{"compound": "h-boron nitride", "system": "(0001) in-plane biaxial strain of -1%", "expt.": "BN (hexagonal (h-BN), P63/mmc): smallest direct gap = 6.4 eV (film, 300 K, photocurrent spectroscopy)", "method": "HSE06@PBE", "calculated E_g (direct) [eV]": 4.919}
{"compound": "ordered Cs0.5K3.5FeO3", "space_group": "#12", "method": "PBE+U", "V/N [Å³ per atom]": 22.9}
{"compound": "TiSnS4", "space_group": "#82", "method": "r2SCAN", "calculated band gap [eV]": 1.28}
{"compound": "ordered Sn0.4Ge0.6S0.4Te0.6", "space_group": "#8", "system": "uniaxial strain ε = -1.6% along [010]", "method": "LDA", "calculated band gap [eV]": 0.27}
{"compound": "Ni9GaAl2", "space_group": "#123", "method": "PBE", "largest single-site spin moment (m_max) [μB]": 0.252}
{"compound": "VFe2Hf", "space_group": "#225", "method": "PBEsol", "net magnetic moment μ [Bohr magnetons per atom]": 0.23}
{"compound": "ordered Ge0.25Si0.75O2", "space_group": "#65", "system": "(001) in-plane biaxial strain of +0.8%", "method": "PBEsol", "lattice constant a [Å]": 6.034, "b [Å]": 6.082, "c lattice constant [Å]": 5.451, "volumetric mass density [g/cc]": 4.729, "nearest-neighbor distance averaged over all atoms [Å]": 1.782, "min. O–1NN distance [Å]": 1.764}
{"compound": "rhombohedral indium(II) selenide", "system": "under uniaxial strain of -3% in the [0001] direction, other dimensions fixed", "method": "SevenNet-0+D3(BJ) (machine-learned potential)", "lowest q = 0 optical phonon frequency ν_opt (minus sign if imaginary) [cm^-1]": 21.67}
{"compound": "BeZnSeTe", "space_group": "Pmm2", "system": "+3.6% biaxial strain in the (100) plane, other dimensions held", "method": "HSE06@PBE", "calculated E_g (direct) [eV]": 1.883}
{"compound": "ordered Ge0.5Si0.5O2", "space_group": "#5", "system": "uniaxial strain ε = +2.4% along [100]", "method": "optB88-vdW", "m_e* [m₀]": 1.41}
{"compound": "rutile niobium(IV) oxide", "expt.": "NbO2 (I41/a): volume = 11.72 Å³/atom (diffraction)", "method": "PBE", "V/N [Å³ per atom]": 12.0}
{"compound": "BiTiO3", "space_group": "Pm-3m", "method": "LDA", "calculated band gap [eV]": 0.00}
{"compound": "Ca5OSe4", "space_group": "#139", "system": "at p = 2 GPa", "method": "PBEsol", "relative volume change [%]": -3.409}
{"compound": "carbon", "system": "sheet, uniaxial strain ε_yy = -0.5%, y in-plane and ⊥ shortest lattice vector", "method": "GFN1-xTB (tight binding)", "lowest q = 0 optical phonon frequency ν_opt (minus sign if imaginary) [cm^-1]": 765.6}
{"compound": "Si3C5", "space_group": "#215", "method": "r2SCAN", "lowest q = 0 optical phonon frequency ν_opt (minus sign if imaginary) [cm^-1]": 395.0}
{"compound": "V2NiO3F3", "space_group": "#7", "method": "PBE+U", "calculated E_CBM − E_VBM over the mesh k-points only (may exceed the true E_g, taken as 0 if below 0.1 eV) [eV]": 1.05}